crystal; space group; case; method; remark; result; experiment
rhombohedral La₄Zr₃O₁₂; R3̄; -1% biaxial strain in the (0001) plane; SCAN; doubtful; orientationally averaged effective hole mass (harmonic average) 1.248 m_e; -
trigonal Ge₂SbAsTe₅; P3m1; +1% biaxial strain in the (0001) plane; rev-vdW-DF2; -; mean atomic volume 29.1 A^3/atom; -
MgPbGe2N4; Cm; at 4 GPa; DFT-PBE; -; "cell length a 9.099 angstrom; cell parameter along the b axis 5.603 angstrom; c lattice constant 5.204 angstrom; crystallographic density Dx 6.521 g/cc; mean nearest-neighbour distance 1.928 angstrom; minimum first-shell coordination distance d_min of N 1.823 angstrom"; -
trigonal ordered GaSe₀.₂₅S₀.₇₅; P3m1; +1.6% biaxial strain in the (0001) plane; PBE+D3(BJ); -; effective mass of electrons 0.16 m_e; -
rhombohedral SbBiSeTe₂; R3m; -; r2SCAN+D4; -; mean atomic volume 32.2 A^3/atom; -
W2SSe3; -; sheet; DFT-r2SCAN; -; orientationally averaged effective hole mass (harmonic average) 0.418 m_e; -
trigonal GaBN₂; P3m1; +0.8% biaxial strain in the (0001) plane; DFT-PBEsol; -; "E_strain 1.681 meV per atom; average in-plane stress (σxx + σyy)/2 (tensile > 0) 4.132 GPa"; -
monoclinic MgMnOTe; Pm; -; DFT-PBEsol; -; magnetic moment per atom 0.05 μB/atom; -
rhombohedral Li₂TaNbO₆; R3̄; +2.4% biaxial strain in the (0001) plane, other dimensions held; PET-OMAD-S (machine-learned potential); -; "E_strain 10.69 meV per atom; average in-plane stress (σxx + σyy)/2 (tensile > 0) 6.423 GPa"; -
orthorhombic HfWTi₂O₈; C222; +2% biaxial strain in the (001) plane; PET-OMat-S (machine-learned potential); -; mean atomic volume 13.1 A^3/atom; -
tetragonal NaInClBr; P4mm; -; DFT-PBEsol; -; "mean clamped-ion dielectric constant 4.943; long-wavelength refractive index n∞ averaged over polarisation directions 2.223"; -
tetragonal Ti₄Nb₃Al₉; P4/mmm; -2% biaxial strain in the (001) plane; DFT-PBEsol; -; computed E_gap 0.00 eV; -
WO2; R3m; -; MS2; -; computed E_gap 1.10 eV; -
trigonal ThHf₂O₆; P3̄1m; -; SevenNet-0 (machine-learned potential); -; Debye temperature (elastic) 367.6 K; -
tetragonal BiO₂; I4₁/amd; -; WC; -; density of electronic states g(E) within roughly 0.4 eV on either side of the Fermi level 0.300 states/eV per atom; -
monoclinic In₄Ga₂P₃As₃; Cm; +5.4% shear strain between [001] and [010]; PET-OMat-S (machine-learned potential); -; "E_strain 5.003 meV per atom; shear component of the stress tensor 1.137 GPa"; -
tetragonal Cd₂ZnSe₃; I4̄m2; -; DFT-r2SCAN; -; mean atomic volume 26.7 A^3/atom; -
Ge; Cmcm; -; DFT-PBEsol; -; "crystallographic density Dx 4.899 g/cc; mean nearest-neighbour distance 2.443 angstrom; cell length a 4.012 angstrom; cell parameter along the b axis 11.15 angstrom; c lattice constant 13.20 angstrom; ⟨d⟩ from the Ge site to its 4 NNs 2.462 angstrom"; Ge (diamond, Fd-3m): density = 5.32 g/cm³ (298 K)
orthorhombic ordered Si₀.₂₅Ge₀.₇₅O₂; Immm; at 6 GPa; DFT-PBEsol; -; computed E_gap 2.56 eV; -
monoclinic ordered Ge₀.₂₅Si₀.₇₅O₂; C2/m; +2% uniaxial strain along [001]; DFT-PBEsol; -; mean atomic volume 8.4 A^3/atom; -
siderite (FeCO3); R-3c; +1.5% uniaxial strain along [1-100]; DFT-r2SCAN; -; "cell length a 4.751 angstrom; c lattice constant 14.92 angstrom; crystallographic density Dx 3.999 g/cc; mean nearest-neighbour distance 1.458 angstrom; minimum first-shell coordination distance d_min of O 1.291 angstrom; longest O bond length in the first coordination shell 1.292 angstrom"; "unstrained FeCO3 (siderite, R-3c): density = 3.96 g/cm³ (pure FeCO3); unstrained FeCO3 (siderite, calcite type, R-3c): a = 4.689, c = 15.373 Å"
monoclinic ordered W₀.₃₇₅Mo₀.₆₂₅N; Cm; -; DFT-PBE; -; mean atomic volume 10.2 A^3/atom; -
tetragonal ordered Cd₀.₅Zn₀.₅S; P4̄m2; -3% uniaxial strain along [100]; HSE06@PBE; -; computed smallest valence-to-conduction band gap at the same k-point 2.251 eV; -
tetragonal BaPbZr₂O₆; P4/mmm; -; DFT-PBEsol; without LO-TO splitting; highest-frequency Γ mode without LO–TO splitting 738 cm-1; -
orthorhombic FeCoCr₄O₈; Imm2; -; PBE+U; -; "cell length a 6.052 angstrom; cell parameter along the b axis 6.055 angstrom; c lattice constant 8.391 angstrom"; -
trirutile FeTa₂O₆; -; spins alternating (001) planes; mBJ; -; magnetic moment per atom 0.00 μB/atom; -
tetragonal CoCuAl; I4mm; on the lattice of CoAgAl; DFT-PBEsol; doubtful; density of electronic states g(E) within roughly 0.2 eV on either side of the Fermi level 0.613 states/eV per atom; -
cubic perovskite PbSnO₃; -; -; LAK; -; mean atomic volume 13.8 A^3/atom; PbSnO3 (Fd-3m): volume = 15.39 Å³/atom (diffraction)
trigonal Ca₂BiCl; P3m1; -; DFT (LDA); -; mean atomic volume 32.8 A^3/atom; -
cubic AgCu₂Ga; F4̄3m; on the lattice of AgCu2Al; PW91; -; "density of electronic states g(E) within roughly 0.2 eV on either side of the Fermi level 0.266 states/eV per atom; average vF 12.12 10⁵ m/s"; -
rhombohedral ordered Sn₀.₅Ge₀.₂Si₀.₃; R3m; +3% uniaxial strain along [0001]; DFT-PBE; -; average Poisson strain -0.621 %; -
cubic RbPbI3; Pm-3m; -; DFT-PBE; -; "crystallographic density Dx 4.290 g/cc; mean nearest-neighbour distance 3.459 angstrom; cell length a 6.388 angstrom; ⟨d⟩ from the Rb site to its 12 NNs 4.517 angstrom"; -